We ran GGA-PBE on Be3CdO4 in I-42m and found that its average electron effective mass is 0.37 m0.
When CrN in #225 (on the lattice of NbN) is calculated with WC, the DOS near E_F (about ±0.2 eV) is 0.830 states/eV per atom, the spin polarisation of the electronic states near the Fermi level is 78.51 % and the max. atomic spin moment m_s is 2.613 μ_B. Experimentally, unstrained CrN (Fm-3m) has an ordered moment of 2.4 μB (for Cr, in the orthorhombic phase below the Néel point, by neutron diffraction).
We ran AM05 on InYO3 in #155 and found that its ΔH_f is -2.51 eV atom⁻¹.
When ordered Cs0.5Na0.5F in #123 is calculated with PBE+D3 (remark: without LO-TO splitting), the highest Γ-point phonon frequency is 257 cm⁻¹.